Computed values

WMoGeSi3 in Amm2 by PBEsol+SOC => density of states within about 0.2 eV of the Fermi level 0.100 states/eV per atom
B6Fe14Y3Zr in P6/mmm by GGA-PBE => volume 11.9 Å³/atom
ordered Sn0.5Ge0.5O2 in Cmmm, +1% axial strain in the [001] direction by WC => calculated band gap 0.50 eV
FeNi3 in R-3m, P = 3 GPa by EAM (force field) => volume 10.6 Å³/atom; vs experiment: FeNi3 (Pm-3m) at ambient pressure: volume 11.14 Å³/atom (diffraction)
dhcp aluminum, biaxial ε∥ = +3%, (0001) plane by MEAM (force field) => lowest optical phonon at the zone centre (negative if imaginary) 99.12 cm⁻¹
GaN3ScY in P3m1, at the lattice parameters of YScInN3 by GW (G0W0 from PBE) => calculated band gap 1.65 eV
hexagonal diamond Sn in P63/mmc, -3% biaxial strain in the (11-20) plane, other dimensions held by GGA-PBEsol => density of states within about 0.2 eV of the Fermi level 0.049 states/eV per atom, energy relative to the unstrained cell 21.46 meV/atom, mean in-plane stress, positive in tension -3.494 GPa
HfN4Ta3 in R-3m, P = 2 GPa by GGA-PBE => density of states within about 0.2 eV of the Fermi level 0.394 states/eV per atom
Cu4Fe5Pt in P4/mmm by GGA-PBEsol => net moment 1.35 μB/atom
ordered CdS0.5Se0.5 in P3m1, biaxial ε∥ = -0.5%, (0001) plane by PET-OMat-S+D3(BJ) (machine-learned potential) => energy relative to the unstrained cell 0.352 meV/atom, mean in-plane stress, positive in tension -0.430 GPa
GaMg2P4V in I-4, +2% biaxial strain in (100), no Poisson relaxation by r²SCAN => lowest optical phonon at the zone centre (negative if imaginary) 101.4 cm⁻¹
MoReS8W2 in P-6m2 by r²SCAN+D3(BJ) => net moment 0.07 μB/atom
CoGePd in P4/nmm by PET-OMat-S (machine-learned potential) => shear modulus (Hill average) 46.76 GPa, Young's modulus (Hill average) 127.6 GPa, elastic constant C11 189.4 GPa, elastic constant C12 121.1 GPa, elastic constant C13 140.0 GPa, elastic constant C33 262.4 GPa
CsLiN2Sn in P-4m2, biaxial ε∥ = +1%, (001) plane by GGA-PBEsol => strain normal to the (001) plane -0.652 %
ordered In0.5Ga0.5P0.25As0.5Sb0.25 in Pmm2, +1.6% axial strain in the [001] direction by GGA-PBEsol => lattice constant a 4.165 Å, lattice constant b 8.347 Å, lattice constant c 6.034 Å, density 5.317 g/cm³, mean distance to the nearest neighbour 2.507 Å, shortest distance from As to its first shell of neighbours 2.492 Å
MoNbP3Ta in R3, biaxial ε∥ = +1.6%, (10-10) plane by GGA-PBEsol => lattice constant c 9.952 Å, density 8.355 g/cm³, mean distance to the nearest neighbour 2.502 Å, shortest distance from Ta to its first shell of neighbours 2.507 Å, longest distance from Ta to its first shell of neighbours 2.526 Å, strain normal to the (10-10) plane -1.327 %
Al8Cu3Pt in C222, biaxial ε∥ = +0.75%, (001) plane by PET-OMat-S (machine-learned potential) => volume 15.4 Å³/atom
alpha-O8P2Sr3 in R-3m by DFT-LDA => lowest optical phonon at the zone centre (negative if imaginary) 55.27 cm⁻¹, mean electronic relative permittivity 3.238, long-wavelength refractive index (mean over directions) 1.799, birefringence (extraordinary less ordinary index) 0.011
N2WZr in P4/mmm by LAK => density of states within about 0.2 eV of the Fermi level 0.482 states/eV per atom, mean Fermi velocity 6.222 10⁵ m/s
Li2ClBr in P3m1 by GGA-PBEsol (remark: without LO-TO splitting) => top optical phonon 369 cm-1
ordered Ba0.5Sr0.5ZrO3 in P4/mmm by r²SCAN+rVV10 => calculated band gap 3.81 eV
ZrSSe, sheet by GFN1-xTB (tight binding) => mean in-plane Young's modulus of the sheet 44.98 N/m
SSeTi, freestanding sheet, in-plane εxx = εyy = -2.4% by PET-OMAD-S (machine-learned potential) => energy relative to the unstrained cell 9.636 meV/atom, mean in-plane stress, positive in tension -2.064 N/m
LiH2N in P-421m by PBE+D3 => calculated band gap 3.95 eV